Computed values

Li-Pt compound LiPt7 (space group No. 225) by PBE -> E_f -0.25 eV/atom
K2PtCl6-type thallium hexachlorozirconate by r2SCAN+rVV10 -> E_f -1.82 eV/atom
Ac-Pd-In compound AcPd2In3 (space group No. 63) by PBE -> E_f -0.56 eV/atom
La-Pt-Sn compound LaPt2Sn (space group No. 194) by r²SCAN -> E_f -1.01 eV/atom
Dy-Pd-In compound Dy5Pd2In (space group No. 140) by r²SCAN -> E_f -0.67 eV/atom
Na3BS3 (sodium orthothioborate) (space group No. 15) by r²SCAN -> E_f -1.13 eV/atom
cerium nickel silicide (Ce3Ni4Si4) (space group No. 139) by r²SCAN -> E_f -0.75 eV/atom
Dy6Ni16Si7 (space group R3m) by r²SCAN -> E_f -0.61 eV/atom
lanthanum cobalt germanide (La2CoGe) (space group No. 59) by r²SCAN -> E_f -0.44 eV/atom
barium copper telluride (BaCu2Te2) (space group No. 62) by r²SCAN -> E_f -0.86 eV/atom
LiRh (space group P-6m2) by r²SCAN -> E_f -0.17 eV/atom
Ni4As3Te2 (space group No. 160) by r²SCAN -> E_f -0.27 eV/atom
Zr-Co-Ag compound Zr2CoAg2 (space group No. 139) by LDA -> E_f -0.15 eV/atom
Li2AlON (space group No. 186) by r²SCAN -> E_f -1.79 eV/atom
brucite Mg(OH)2 (space group P-3m1) by r2SCAN+rVV10 -> E_f -1.91 eV/atom [experiment: formation enthalpy -1.916 eV per atom (at 298 K)]
nickel copper silicide (NiCuSi) (space group No. 194) by r²SCAN -> E_f -0.27 eV/atom